DFT results

* Ta3Cu (Pm-3n, No. 223), with the lattice vectors of Ta3Au: r2SCAN DOS near EF (about ±0.2 eV) 1.450 states/eV per atom
* CoPt3 (Pm-3m), +3.6% shear strain between [110] and [001]: HSE12s minimum optical phonon frequency ω_min at the Γ point (imaginary modes negative) 106.1 cm^-1
* CaAlSiN3 (P21): PET-MAD-S 1.6 (machine-learned potential) E_f -1.55 eV per atom
* MgPbC4N4S4 (I-4, No. 82): r2SCAN E_f -0.16 eV per atom
* Se5S3 (P1, No. 1): r2SCAN+D3(BJ) minimum optical phonon frequency ω_min at the Γ point (imaginary modes negative) 27.08 cm^-1
* dizirconium silicide (I4/mcm, No. 140): r2SCAN a-axis length 6.632 angstrom, length of lattice vector c 5.293 angstrom, ρ_calc 6.007 g/cm³, mean distance to the closest neighbouring atom 2.768 angstrom [experimental value: a = 6.609, c = 5.298 Å (C16), density = 5.8 g/cm³]
* Pt3Li2 (P-3m1, No. 164): PBEsol (remark: without LO-TO splitting) highest-frequency Γ mode without LO–TO splitting 465 cm^-1
* TiWPt6 (P-6m2, No. 187): PBEsol V/N 14.9 A^3/atom
* Na2In2S3Te (C2, No. 5): SevenNet-0+D3(BJ) (machine-learned potential) (remark: doubtful: it relaxed to a cell whose proportions differ from the given one's by over 8%) V/N 27.0 A^3/atom
* Hf4AsGeN2 (P-6m2, No. 187): PBEsol (remark: without LO-TO splitting) highest-frequency Γ mode without LO–TO splitting 518 cm^-1
* MgCd4S2Se3 (R3m), -4.5% uniaxial strain along [0001]: r2SCAN (remark: without LO-TO splitting) highest-frequency Γ mode without LO–TO splitting 325 cm^-1
* marcasite-type ruthenium diarsenide, +1% [001] uniaxial strain: PBEsol V/N 16.7 A^3/atom [experimental value: unstrained RuAs2 (Pnnm): volume = 16.61 Å³/atom (diffraction)]
* Ti5Re3 (P4/mmm, No. 123): HSE06 (remark: doubtful: it includes the strain energy of another functional's geometry) E_f -0.37 eV per atom
* Sr2GaBiO6 (C2/m): PBEsol V/N 13.0 A^3/atom
* dicobalt carbide (Pnnm, No. 58): MS-B86bl DOS near EF (about ±0.2 eV) 0.901 states/eV per atom
* Al2NP (P-4m2): PBEsol hole effective mass (harmonic mean over directions) 0.477 m₀, isotropic shear modulus μ (Hill approximation) 62.25 GPa, Hill Young's modulus EH 160.6 GPa, stiffness matrix element C11 232.7 GPa, stiffness matrix element C12 75.53 GPa
* B3PAsSb (P3m1, No. 156): PBEsol S-wave velocity of the polycrystalline material 4.786 km/s, θD from elastic constants 645.5 K
* 1T-titanium diselenide (P-3m1, No. 164), +3% [1-100]/[0001] shear strain: rVV10 DOS near EF (about ±0.2 eV) 0.338 states/eV per atom, Fermi velocity averaged over the Fermi surface 3.323 10⁵ m/s, strain-induced change in total energy 0.800 meV per atom, shear stress 0.378 GPa
* K2PbGeBr6 (R3, No. 146), 1.5 GPa: PBEsol (remark: without LO-TO splitting) highest-frequency Γ mode without LO–TO splitting 165 cm^-1
* RbK2LaCl6 (R3, No. 146), +1.5% [0001] uniaxial strain: PBEsol V/N 35.4 A^3/atom
* AgCu2SbTe4 (I-42m, No. 121), (110) plane strained biaxially by -0.75%: r2SCAN+D3(BJ) DOS near EF (about ±0.2 eV) 0.144 states/eV per atom, strain-induced change in total energy 0.889 meV per atom, mean in-plane normal stress in the tension-positive convention -0.656 GPa
* calcium trisulfide (Aea2, No. 41), (001) plane strained biaxially by -1.5%: r2SCAN+D3(BJ)-ATM V/N 21.6 A^3/atom
* NiAs-type magnesium telluride (P63/mmc, No. 194), +1.5% [1-100]/[11-20] shear strain: PBEsol strain-induced change in total energy 0.397 meV per atom, shear stress 0.330 GPa
* GePb2SiC3Sn (P1, No. 1): PBEsol E_f 0.84 eV per atom
* Ca3Ag2Zn (Cmmm, No. 65): HSE06 DOS near EF (about ±0.2 eV) 0.674 states/eV per atom
* BiPO4 (Cmcm): r2SCAN E_f -2.14 eV per atom [experimental value: BiPO4 (monoclinic, P21/c): formation enthalpy = -1173 kJ/mol]
* Co2N (Pnnm): PET-OMat-S (machine-learned potential) V/N 9.1 A^3/atom [experimental value: volume = 9.52 Å³/atom (diffraction)]
* Hf2TiS5Se (Cm, No. 8): TASK computed minimum direct energy gap 0.998 eV
* MgYPdRh (F-43m): OFR2 V/N 17.8 A^3/atom
* SrRhGe2Si (I4mm): r2SCAN V/N 19.4 A^3/atom
* zinc-blende ZnS, (111) plane strained biaxially by -3%: PET-MAD-S 1.6 (machine-learned potential) orientation-averaged phonon thermal conductivity at room temperature 46.78 W/(m·K), lattice thermal conductivity perpendicular to the c axis at room temperature 43.00 W/(m·K), lattice thermal conductivity in the c direction at room temperature 54.35 W/(m·K), isotopically pure lattice thermal conductivity κ_pure at room temperature, averaged over x, y and z 56.01 W/(m·K) [experimental value: unstrained ZnS (F-43m): thermal conductivity = 27 W/(m K) (300 K); unstrained ZnS (cubic, F-43m): thermal conductivity = 26.6 W/(m K) (single crystal, 298 K)]
* hexagonal Fe2Ge: HSE12 (remark: doubtful; without LO-TO splitting) highest-frequency Γ mode without LO–TO splitting 274 cm^-1